DFT results

W2MoSe2S4 [P-6m2], Mo vacancy / DD-RSH-CAM / transition level above valence band (0/-1) 1.00 eV / transition level below conduction band (0/-1) 0.56 eV
Zn$_{2}$FeAl$_{3}$O$_{8}$ [R-3m, no. 166], (01-15) surface, terminated by a half-occupied layer of Al, with 2 O beneath, from the bulk band edges / r2SCAN+U / electron affinity 4.03 eV
Bi3Ga5O12 [Ia-3d], O vacancy / r2SCAN with HSE06 band edges (remark: further charges may be stable) / emission width at 300 K (hole capture at charge +1) 0.69 eV
YPt$_{2}$B [P6$_{2}$22, no. 180], (10-11) surface, Y-terminated, with YPt beneath and, on the other side, YPt-terminated, with Pt beneath / r2SCAN / mean surface energy 1.85 J/m² / mean tensile surface stress averaged over directions 1.6 N/m
Li$_{4}$UO$_{5}$ [I4/m, no. 87], O$_{\mathrm{i}}$ / r2SCAN with HSE06 band edges / zero phonon line (hole capture at charge -2) 2.84 eV / relaxation energy (hole capture at charge -2) 1.55 eV / mean phonon energy (hole capture at charge -2) 43 meV / lower bound on the Huang Rhys factor (hole capture at charge -2) 36.3 / classical barrier to nonradiative capture (hole capture at charge -2) 0.27 eV / emission peak if radiative (hole capture at charge -2) 1.30 eV
Ba$_{2}$SiSe$_{4}$ [P2$_{1}$/m, no. 11], Tm$_{\mathrm{Ba}}$, Wyckoff position 2e at (0.21, 0.25, 0.04) / r2SCAN+rVV10 with HSE06 band edges (remark: 4f levels left out) / transition level above valence band (-1/-3) 2.80 eV / transition level below conduction band (-1/-3) 0.45 eV
bcc Nb / r2SCAN / volume 18.0 Å³/atom; vs experiment: volume = 17.98 Å³/atom (diffraction)
Gd$_{3}$CuSiS$_{7}$ [P6$_{3}$, no. 173], (11-20) surface, terminated by Gd (out of GdS), with Gd, S (out of GdS) and S beneath, from the bulk band edges / r2SCAN / ionization energy 4.21 eV